DFT results

DFT-r2SCAN run on Eu2FeH6 (Fm-3m) finished: gap slope with pressure = -14.0 meV/GPa, calculated gap slope with log volume = 0.84 eV, calculated least direct gap slope with log volume = 0.79 eV, log moment slope with log volume = 0.02, hydrostatic bulk modulus = 59.9 GPa
DFT-r2SCAN run on akermanite Ca₂MgSi₂O₇ finished: gap slope with pressure = 40.2 meV/GPa, calculated gap slope with log volume = -3.89 eV, calculated least direct gap slope with log volume = -3.87 eV, hydrostatic bulk modulus = 96.8 GPa; vs measured: bulk modulus = 93.5 GPa (powder, synchrotron X-ray diffraction)
DFT-r2SCAN run on AgAu₂O₄ (I4₁/a, no. 88) finished: gap slope with pressure = 14.2 meV/GPa, calculated gap slope with log volume = -1.56 eV, log moment slope with log volume = 0.09, hydrostatic bulk modulus = 110 GPa
DFT-r2SCAN run on K2Ru(NO)(NO2)2Cl3 (P21/m) finished: gap slope with pressure = -32.8 meV/GPa, calculated gap slope with log volume = 0.47 eV, calculated least direct gap slope with log volume = 0.40 eV, hydrostatic bulk modulus = 14.4 GPa